Simulation summary

formula	symmetry	functional	remark	volume [Å³ per atom]	lab value
β-dimolybdenum nitride	-	AM05	-	11.7	volume 11.76 Å³/atom (diffraction)
1T-titanium diselenide	P-3m1, No. 164	rev-vdW-DF2	-	21.4	volume 21.80 Å³/atom (diffraction)
α-sodium tetraborate	-	RPBE	-	12.4	volume 11.34 Å³/atom (298 K, diffraction)
chalcopyrite copper gallium diselenide	-	B3LYP	-	23.3	volume 21.76 Å³/atom (293 K, diffraction)
orthorhombic Ba3ThSe7	Imm2, No. 44	revPBE	-	33.3	-
pyrite iron disulfide	Pa-3, No. 205	OFR2	-	13.0	volume 13.25 Å³/atom (295 K, diffraction)
monoclinic BiVO2(SeO3)2	P21/c, No. 14	r2SCAN+D3	-	13.6	volume 13.71 Å³/atom (293 K, diffraction)
wurtzite-stannite copper cadmium germanium sulfide	-	r2SCAN+rVV10	-	19.5	volume 19.85 Å³/atom (diffraction)
PrScO3	Pnma	rVV10	-	13.5	volume 13.01 Å³/atom (298 K, diffraction)
orthorhombic Bi2I4O13	P212121, No. 19	B3LYP	-	17.2	volume 15.62 Å³/atom (163 K, diffraction)
monoclinic Mn2Al3Si3O11(OH)3	P21/m, No. 11	DFT (PBEsol)	-	9.1	volume 9.33 Å³/atom (diffraction)
monoclinic CaB3O3(OH)5·4H2O	P21/c, No. 14	optB86b-vdW	it relaxed far from the starting structure	8.2	-
Cs	Im-3m	vdW-DF-cx	-	109.8	volume 111.66 Å³/atom (78 K, diffraction)
trigonal magnesium bromide	P-3m1, No. 164	r2SCANh	-	27.9	-
orthorhombic EuCdGeSe4	Ama2, No. 40	r2SCANh	-	27.7	-
monoclinic BGSe	Pc, No. 7	DFT-LDA	-	24.8	volume 26.01 Å³/atom (93 K, diffraction)
perovskite neodymium scandate	-	BEEF-vdW	-	13.3	volume 12.91 Å³/atom (diffraction)
HoMnO3	P63cm	r2SCAN0	-	12.1	volume 12.43 Å³/atom (diffraction)
triclinic NaYbP2S6	P-1, No. 2	HSE06 hybrid DFT	-	22.6	-
tetragonal palladium(II) selenide	P42/mbc, No. 135	optB86b-vdW	-	20.1	volume 19.50 Å³/atom (153 K, diffraction)
orthorhombic Ag2PdO2	Immm, No. 71	r2SCAN+rVV10	-	13.3	volume 13.56 Å³/atom (diffraction)
antifluorite rubidium oxide	-	LAK	-	25.8	volume 25.52 Å³/atom (diffraction)
monoclinic sodium hexafluoroaluminate	P21/c, No. 14	HSE06+D3	-	11.3	volume 11.75 Å³/atom (diffraction)
fluorite-type AuGa2	-	SCAN	-	18.1	volume 18.57 Å³/atom (diffraction)
tetragonal Rh2FeSn	I4/mmm, No. 139	PET-OMat (a learned potential that was trained on PBE), at its own relaxed structure and not DFT's	-	15.2	-
B2 ScAg	-	r2SCAN+rVV10	-	19.7	volume 19.86 Å³/atom (diffraction)
rhombohedral rubidium metaborate	R-3c, No. 167	DFT (PBE)	-	17.1	volume 16.12 Å³/atom (293 K, diffraction)
half-Heusler HoNiSb	-	B3LYP	-	21.6	volume 20.46 Å³/atom (diffraction)
orthorhombic barium nickel fluoride	Cmc21, No. 36	r2SCAN+D3	-	14.3	volume 14.59 Å³/atom (296 K, diffraction)
Nb2CAs MAX phase	-	B3LYP	-	14.7	-
cubic perovskite thallium manganese chloride	-	DFT (PBE)	-	25.6	-
orthorhombic lanthanum ferrite	-	r2SCAN meta-GGA	-	12.2	volume 12.14 Å³/atom (275 K, diffraction)